The (1 1 0) facet of chalcopyrite copper gallium diselenide (8.0 Å film) was studied in r²SCAN+D3(BJ) (remark: doubtful: it includes the strain energy of another functional's geometry), where its surface energy equals 0.6 J m-2. A Nb_Hf (q = 0) center in HfTaNb2N4 (space group Pmm2, no. 25) (32-atom cell) was studied in DFT (PBEsol), where its density of states within about 0.4 eV of the Fermi energy equals 0.269 states/eV per atom. Within HSE06+D3(BJ), a Ge_Al center (site 2 of 4) in Al4Te2SeS (space group P3m1, no. 156) (1 in 16) is found to have a calculated width of the largest electronic gap close to E_F of 0.791 eV and a calculated HOMO-LUMO gap of 0.000 eV. Ti2PdNiSi2 (space group Pmc21, no. 26) was studied in MACE-MPA-0 (machine-learned potential), where its enthalpy of formation equals -0.8 eV/atom. Within DFT-LDA, HfSnSe4 (space group P2/m, no. 10) is found to have a density of states within about 0.2 eV of the Fermi energy of 0.244 states/eV per atom. Within rev-vdW-DF2, Sb substituting for Se (site 2 of 3) in TaMoSe3Te (space group P3m1) (8.33% Sb) is found to have a density of states within about 0.4 eV of the Fermi energy of 0.451 states/eV per atom. Within DFT (PBE), a Sn_Cd center in CdZn2O3 (space group P3m1, no. 156) (1 in 4) is found to have a substitution energy of -0.5 eV. A Ga_Si center (next to 4 Si) in SiGe (space group P-6m2, no. 187) (1 in 16) was studied in DFT (PBE), where its lattice parameter along the a axis equals 3.956 Å, its unit cell dimension c equals 13.10 Å, its mean distance between the dopant and its 4 nearest neighbours equals 2.433 Å and its change in cell volume per atom equals 0.559 %. Within DFT (PBE), a Sn_In center in InGaN2 (space group P-4m2, no. 115) (under -0.5% of biaxial strain in the (001) plane (on the ordered crystal's own axes), 1 in 8) (remark: doubtful: it includes the strain energy of another functional's geometry) is found to have a substitution energy of 0.5 eV. When bulk CdTe (zinc blende, F-43m) is measured, the band gap is 1.5 eV. The (1 1 0) facet of cubic cadmium telluride (9.3 Å film) was studied in vdW-DF-C09, where its calculated energy gap equals 1.5 eV. The (11-20) facet of EuZn2PAs (space group P3m1, no. 156) (8.2 Å film) was studied in DFT (PBEsol), where its calculated energy gap equals 0.0 eV. Experimentally, SnSe (orthorhombic (GeS-type, Pnma)) has an electron affinity of 4.03 eV ((100) face, photoemission plus optical absorption). A sheet of α-tin selenide (3 layers) was studied in rev-vdW-DF2, where its conduction band minimum below the vacuum level equals 3.8 eV. Experimentally, bulk ZrO2 (phase not stated) has a band gap of 5.8 eV (indirect). The (1 0 0) facet of ferroelectric orthorhombic zirconia (5.3 Å film) was studied in DFT (PBEsol) (remark: doubtful: the cells may differ in a second way, such as a distortion that only some of them made, so their differences needn't come from the stated change), where its calculated energy gap equals 3.8 eV. Experiment gives Ca2N (R-3m) a work function of 3.5 eV (photoemission). The (11-20) surface of Ca2N (space group R-3m) (5.3 Å film) was studied in WC, where its WF equals 1.3 eV. The (101) surface of PtCuAl4 (space group P4/mmm) (13.4 Å film) was studied in DFT (PBEsol), where its WF equals 4.3 eV. K2PbP3 (space group R-3m) was studied in DFT (r2SCAN) (remark: doubtful: the cell and its end members may not have kept one structure), where its energy of mixing ΔE_mix (reference states: KPb2 and KP2, both in space group Fd-3m) equals -33.46 meV per atom.